With HSE06, we obtain for trigonal MgHgZn2Te4 in P3m1 (-2% biaxial strain parallel to (0001)) an a-axis lattice constant of 4.375 Å, a length of lattice vector c of 14.91 Å, a crystal density of 5.819 g/cm³, an average distance from each atom to its closest neighbor of 2.689 Å, a minimum first-shell distance around Te of 2.658 Å and a distance from Te to its farthest first-shell neighbor of 2.802 Å.
With LDA, we obtain for tetragonal IrRh2Zn in I4/mmm a DOS near E_F (about ±0.2 eV) of 0.748 states/eV per atom and a mean Fermi speed of 3.551 10⁵ m/s.
Calculations on tetragonal Ga3AlN4 in I-42m (-3% strain applied along the [001] axis) with PBEsol yield an energy difference ΔE with respect to the unstrained lattice of 5.067 meV/atom and a uniaxial normal stress (compression negative) of -4.585 GPa.
Calculations on orthorhombic Cd2Zn2S3Se in Cmm2 (+3.6% strain applied along the [010] axis) with MACE-MPA-0 (machine-learned potential) yield an energy difference ΔE with respect to the unstrained lattice of 5.449 meV/atom and a uniaxial normal stress (compression negative) of 2.007 GPa.
With r²SCAN, we obtain for Ru2MnGa in Fm-3m (on the lattice of Co2MnGa) a frequency of the lowest Γ-point optical mode (negative values denote imaginary frequencies) of 296.6 1/cm.
Calculations on monoclinic WP2 in C2/m (+3% strain applied along the [100] axis) with PET-MAD-S 1.6 (machine-learned potential) yield a mean atomic volume of 15 A^3/atom. Measurements on unstrained WP2 (C2/m) find a volume of 14.60 Å³/atom (diffraction).
With rev-vdW-DF2, we obtain for trigonal La2Ir in P-3m1 a computed band gap of 0.0 eV.
Calculations on hexagonal Ca2PtAuP2 in P-6m2 (+1.5% biaxial strain parallel to (001)) with r²SCAN yield a frequency of the lowest Γ-point optical mode (negative values denote imaginary frequencies) of 51.16 1/cm.